Compound; Symmetry; System; Functional; Remark; Result; experiment
D022 tantalum trialuminide; I4/mmm, No. 139; uniaxial strain ∥ [001]: -1%; DFT (PBE); -; V/N 16 Å³/atom; unstrained TaAl3 (I4/mmm): volume = 15.75 Å³/atom (293 K, diffraction)
germanium nitride (Ge3N4); I-43d, No. 220; -; MACE-MPA-0 (machine-learned potential); -; formation enthalpy 0.0 eV/atom; Ge3N4 (phase not stated): formation enthalpy = -65.27 kJ/mol (298 K)
Ti3Pt3Ge2Si; I-4m2; +3% biaxial strain in the (001) plane; DFT (PBE); -; perpendicular strain ε⊥ along the (001) normal -3.410 %; -
PdTa2S4Se2; -; nanosheet, in-plane εxx = εyy = +0.5%; DFT (PBEsol); -; work function Φ 5.7 eV; -
CaZrNi4Ge4; C2/m, No. 12; -1% equibiaxial strain in (100); PET-OMat-S (machine-learned potential); -; V/N 16 Å³/atom; -
VTiTe4; P2/m, No. 10; -; MACE-MPA-0 (machine-learned potential); doubtful: it includes the strain energy of another functional's geometry; formation enthalpy -0.5 eV/atom; -
Cs3AgO; P63/mmc; -3% biaxial strain in the (10-10) plane, other dimensions held; mBJ; doubtful; me* 0.53 m₀; -
Co5Cu; P-6m2, No. 187; (0001) plane strained biaxially by +3%, remaining dimensions unchanged; DFT-LDA; -; net magnetization 1.3 μ_B/atom; -
GaAl2B3N6; Cm, No. 8; +1.5% strain along the [010] axis, no transverse cell relaxation; SevenNet-l3i5+D3(BJ) (machine-learned potential); -; "E(ε) − E(0) 3.215 meV/atom; σ (uniaxial, tension positive) 7.619 GPa"; -
Ca2MgH4P2O10; P-1; -2% biaxial strain in the (001) plane; PBE0@PBE; -; calculated smallest valence-to-conduction band gap at the same k-point 8.579 eV; -
InB3N4; Imm2, No. 44; -; GFN1-xTB (tight binding); -; calculated smallest valence-to-conduction band gap at the same k-point 0.896 eV; -
Mo2STe3; Imm2, No. 44; -1% equibiaxial strain in (010); rev-vdW-DF2; doubtful; me* 0.56 m₀; -
strontium stannate (SrSnO3); Imma, No. 74; -1.5% equibiaxial strain in (001); PBE+D3(BJ); -; "E(ε) − E(0) 5.001 meV/atom; direction-averaged in-plane stress σip (positive for tension) -3.975 GPa"; -
Fe2O3; R-3c; +2% biaxial strain in the (0001) plane; DFT (PBEsol); doubtful: the average over energy may be far from the value at the Fermi level itself, and can even change the other way; DOS near EF (about ±0.2 eV) 0.814 states/eV per atom; -
hcp silver; -; -1.5% equibiaxial strain in (0001); EAM (force field); without LO-TO splitting; highest phonon wavenumber at q = 0 (without LO–TO splitting) 170 cm⁻¹; -
Hf3SnO8; I2_12_12_1, No. 24; -; r2SCAN meta-GGA; -; V/N 14 Å³/atom; -